DFT results

At the r²SCAN+U shifted to the HSE06 gap level, CrSbO4 (I41md) shows a long-wavelength refractive index of 2.05, a high-frequency relative permittivity of 4.22, a refractive index n (λ = 589 nm) of 2.10, a long-wavelength birefringence of 0.136, a 589 nm birefringence of 0.144 and a Vd of 31.
As measured, AsI3 (R-3) has a refractive index of 2.59 (D0_5 type, single crystal, in the basal plane) and an electronic permittivity of 4.8 (in the basal plane). At the r²SCAN+rVV10 shifted to the HSE06 gap level, AsI3 (#148) shows a long-wavelength refractive index of 2.80, a high-frequency relative permittivity of 7.82, a refractive index n (λ = 589 nm) of 3.21, a long-wavelength birefringence of 0.129, a 589 nm birefringence of 0.203 and a Vd of 4.5.
According to r²SCAN+U+rVV10 shifted to the HSE06 gap, NaMnGe2Cl8 (#2) has a long-wavelength refractive index of 2.36, a high-frequency relative permittivity of 5.58, a refractive index n (λ = 589 nm) of 1.69, a long-wavelength birefringence of 0.775, a 589 nm birefringence of 0.705 and an absorption threshold for vertical transitions at α = 1 μm⁻¹ of 1.24 eV.
According to r²SCAN+rVV10 shifted to the HSE06 gap, Sc(NH3)3Cl3 (#2) has a long-wavelength refractive index of 1.66, a high-frequency relative permittivity of 2.77, a refractive index n (λ = 589 nm) of 1.69, a long-wavelength birefringence of 0.019, a 589 nm birefringence of 0.020 and a Vd of 41.
According to r²SCAN+rVV10 shifted to the HSE06 gap, CsNaTlSb (#160) has a long-wavelength refractive index of 3.16, a high-frequency relative permittivity of 9.99, a refractive index n (λ = 589 nm) of 4.15, a long-wavelength birefringence of 0.450, a 589 nm birefringence of 1.463 and an absorption threshold for vertical transitions at α = 1 μm⁻¹ of 1.37 eV.
At the r²SCAN+U shifted to the HSE06 gap level, BaCaNiF6 (#163) shows a long-wavelength refractive index of 1.46, a high-frequency relative permittivity of 2.12, a refractive index n (λ = 589 nm) of 1.47, a long-wavelength birefringence of 0.006, a 589 nm birefringence of 0.007 and a Vd of 83.
At the r²SCAN shifted to the HSE06 gap level, Cs4KPu3O12 (#71) shows a long-wavelength refractive index of 2.13, a high-frequency relative permittivity of 4.53, a refractive index n (λ = 589 nm) of 2.39, a long-wavelength birefringence of 0.137, a 589 nm birefringence of 0.464 and an absorption threshold for vertical transitions at α = 1 μm⁻¹ of 2.28 eV.
At the r²SCAN+U shifted to the HSE06 gap level, CrWO4 (Cmmm) shows a long-wavelength refractive index of 2.46, a high-frequency relative permittivity of 6.05, a refractive index n (λ = 589 nm) of 2.66, a long-wavelength birefringence of 0.192, a 589 nm birefringence of 0.173 and an absorption threshold for vertical transitions at α = 1 μm⁻¹ of 2.17 eV.
According to r²SCAN shifted to the HSE06 gap, K2Tl3PuO6 (#12) has a long-wavelength refractive index of 2.30, a high-frequency relative permittivity of 5.27, a refractive index n (λ = 589 nm) of 2.48, a long-wavelength birefringence of 0.071, a 589 nm birefringence of 0.093 and an absorption threshold for vertical transitions at α = 1 μm⁻¹ of 2.52 eV.
At the r²SCAN shifted to the HSE06 gap level, LiTl2PdF6 (#139) shows a long-wavelength refractive index of 1.90, a high-frequency relative permittivity of 3.60, a refractive index n (λ = 589 nm) of 1.98, a long-wavelength birefringence of 0.049, a 589 nm birefringence of 0.063 and an absorption threshold for vertical transitions at α = 1 μm⁻¹ of 2.42 eV.
At the r²SCAN shifted to the HSE06 gap level, RbLi3Cd4F12 (#204) shows a long-wavelength refractive index of 1.50, a high-frequency relative permittivity of 2.26, a refractive index n (λ = 589 nm) of 1.51, a Vd of 72, an absorption threshold for vertical transitions at α = 1 μm⁻¹ of 6.75 eV and a calculated energy difference ΔE (absorption onset minus band gap) of 1.12 eV.
According to r²SCAN+rVV10 shifted to the HSE06 gap, Rb2SnI6 (#225) has a long-wavelength refractive index of 2.18, a high-frequency relative permittivity of 4.77, a refractive index n (λ = 589 nm) of 2.21, an absorption threshold for vertical transitions at α = 1 μm⁻¹ of 1.26 eV, a calculated energy difference ΔE (absorption onset minus band gap) of 0.58 eV and an absorption threshold for vertical transitions at α = 10 μm⁻¹ of 2.23 eV.
At the r²SCAN shifted to the HSE06 gap level, Rb2W2O7 (Pbam) shows a long-wavelength refractive index of 2.04, a high-frequency relative permittivity of 4.18, a refractive index n (λ = 589 nm) of 2.11, a long-wavelength birefringence of 0.126, a 589 nm birefringence of 0.165 and a Vd of 20.
At the r²SCAN shifted to the HSE06 gap+SOC level, Ba2HgSb2 (Cmc21) shows a long-wavelength refractive index of 3.65, a high-frequency relative permittivity of 13.3, a refractive index n (λ = 589 nm) of 4.24, a long-wavelength birefringence of 0.328, a 589 nm birefringence of 0.505 and an absorption threshold for vertical transitions at α = 1 μm⁻¹ of 0.56 eV.
At the r²SCAN+rVV10 shifted to the HSE06 gap level, Rb2SmYTe4 (#10) shows a long-wavelength refractive index of 2.47, a high-frequency relative permittivity of 6.11, a refractive index n (λ = 589 nm) of 2.78, a long-wavelength birefringence of 0.154, a 589 nm birefringence of 0.291 and an absorption threshold for vertical transitions at α = 1 μm⁻¹ of 2.76 eV.
According to r²SCAN+rVV10 shifted to the HSE06 gap, C5H4CdN2O5 (#14) has a long-wavelength refractive index of 1.81, a high-frequency relative permittivity of 3.29, a refractive index n (λ = 589 nm) of 1.86, a long-wavelength birefringence of 0.381, a 589 nm birefringence of 0.433 and a Vd of 25.
At the r²SCAN+rVV10 shifted to the HSE06 gap level, K2PbPuSe4 (#10) shows a long-wavelength refractive index of 2.72, a high-frequency relative permittivity of 7.42, a refractive index n (λ = 589 nm) of 2.54, a long-wavelength birefringence of 0.524, a 589 nm birefringence of 0.138 and an absorption threshold for vertical transitions at α = 1 μm⁻¹ of 1.04 eV.
According to r²SCAN+rVV10 shifted to the HSE06 gap, K2LiNp3S8 (#1) has a long-wavelength refractive index of 2.33, a high-frequency relative permittivity of 5.44, a refractive index n (λ = 589 nm) of 2.41, a long-wavelength birefringence of 0.430, a 589 nm birefringence of 0.651 and an absorption threshold for vertical transitions at α = 1 μm⁻¹ of 1.62 eV.
According to r²SCAN shifted to the HSE06 gap, TaVIr2Ge2 (#6) has a long-wavelength refractive index of 4.18, a high-frequency relative permittivity of 17.5, a refractive index n (λ = 589 nm) of 5.78, a long-wavelength birefringence of 0.035, a 589 nm birefringence of 0.288 and an absorption threshold for vertical transitions at α = 1 μm⁻¹ of 1.89 eV.
According to r²SCAN shifted to the HSE06 gap, LiBaPuS3 (#63) has a long-wavelength refractive index of 2.28, a high-frequency relative permittivity of 5.19, a refractive index n (λ = 589 nm) of 2.49, a long-wavelength birefringence of 0.183, a 589 nm birefringence of 0.455 and an absorption threshold for vertical transitions at α = 1 μm⁻¹ of 2.15 eV.
At the r²SCAN shifted to the HSE06 gap level, CdPa2O6 (Immm) shows a long-wavelength refractive index of 2.23, a high-frequency relative permittivity of 4.96, a refractive index n (λ = 589 nm) of 2.29, a long-wavelength birefringence of 0.052, a 589 nm birefringence of 0.058 and a Vd of 26.
At the r²SCAN shifted to the HSE06 gap+SOC level, Sr2AuP (#225) shows a long-wavelength refractive index of 4.27, a high-frequency relative permittivity of 18.2, a refractive index n (λ = 589 nm) of 3.20, an absorption threshold for vertical transitions at α = 1 μm⁻¹ of 0.92 eV, a calculated energy difference ΔE (absorption onset minus band gap) of 0.08 eV and an absorption threshold for vertical transitions at α = 10 μm⁻¹ of 1.21 eV.
According to r²SCAN+rVV10 shifted to the HSE06 gap, Cs2Ca2InCl7 (#139) has a long-wavelength refractive index of 1.72, a high-frequency relative permittivity of 2.94, a refractive index n (λ = 589 nm) of 1.75, a long-wavelength birefringence of 0.004, a 589 nm birefringence of 0.003 and a Vd of 31.
According to r²SCAN shifted to the HSE06 gap, Nb2Rh2InSb (#122) has a long-wavelength refractive index of 4.51, a high-frequency relative permittivity of 20.3, a refractive index n (λ = 589 nm) of 6.35, a long-wavelength birefringence of 0.032, a 589 nm birefringence of 0.171 and an absorption threshold for vertical transitions at α = 1 μm⁻¹ of 1.18 eV.